r2SCAN meta-GGA run on Cs4Li4PoTe3 [I4mm] finished: E_form = -1.2 eV/atom
r2SCAN+SOC run on rocksaline MoMgN2, +1% [0001] uniaxial strain finished: atomic volume = 10 Å^3/atom; vs experimental value: unstrained MoMgN2 (P63/mmc): volume = 9.68 Å³/atom (298 K, diffraction)
r2SCAN+rVV10 run on Al3CoSc3Ge2 [P-62m] finished: E_form = -0.8 eV/atom
TASK run on SnCr2NiO6 [R3] finished: maximum site-projected spin moment = 3.108 Bohr magnetons
HSE06 hybrid DFT run on wurtzite CdSe, +3.38% shear, axes [1-100] and [0001] finished: computed electronic band gap = 1.5 eV; vs experimental value: unstrained CdSe (P63mc): band gap = 1.8 eV (295 K)
HSE06 hybrid DFT run on TaSi5C6 [P3m1] finished: atomic volume = 11 Å^3/atom
r2SCAN+rVV10 run on ZnHfCd [I4mm] finished: computed electronic band gap = 0.0 eV
MACE-MPA-0 (machine-learned potential) run on Zr4N2TeSe [P-6m2] finished: elastic tensor component C44 = 92.12 GPa, Poisson's ratio (Hill) = 0.290, polycrystalline P-wave velocity = 6.016 km/s, polycrystalline transverse sound velocity = 3.274 km/s, θD from elastic constants = 422.1 K
SOGGA run on SrBaF2 [R-3m] finished: atomic volume = 27 Å^3/atom
DFT (PBEsol) run on Si7C [I-42m] (remark: without LO-TO splitting) finished: highest Γ-point phonon frequency = 696 cm^-1
DFT (PBEsol) run on AlGaInBAs3N [P1] finished: atomic volume = 18 Å^3/atom
DFT (PBEsol) run on WGe2 [I4/mmm], +1% uniaxial strain along [110], other dimensions held (remark: without LO-TO splitting) finished: highest Γ-point phonon frequency = 268 cm^-1